Simulation summary

- LaAlTa2O8 (Cmmm): PBEsol0 theoretical band gap 4.99 eV
- Sn₃NbS₂Se₃ (P3m1): HSE06 theoretical band gap 0.00 eV
- Ru2CuAl3 (P3m1): HSE06 theoretical band gap 0.00 eV
- Ti₅In (P4/mmm): HSE06 theoretical band gap 0.00 eV
- InGa2BAs4 (Cm): MS1 theoretical band gap 0.18 eV
- Zr₄CN (Cmmm), +2% biaxial strain in the (010) plane, other dimensions held: HSEsol theoretical band gap 0.00 eV
- CdMgZnSSe₂ (Cc), -0.75% uniaxial strain along [010]: PBEsol theoretical band gap 1.56 eV
- CaIn2Se4 (I422): evGW0@r2SCAN theoretical band gap 2.85 eV
- SrHfO₃ (R3̄), +2% biaxial strain in the (0001) plane: PBEsol theoretical band gap 4.36 eV [experiment: unstrained SrHfO3 (cubic perovskite, Pm-3m): band gap 6.1 eV]
- In₃AlBi₄ (R3m), on the lattice of In3AlSb4: r²SCAN theoretical band gap 0.00 eV
- Al3GaSb3P (R3m): HSE06 theoretical band gap 1.03 eV
- baddeleyite-type TaNO, -2% biaxial strain in the (001) plane: vdW-DF2 theoretical band gap 1.80 eV [experiment: unstrained TaNO (P21/c): band gap 2.4 eV (powder, diffuse reflectance)]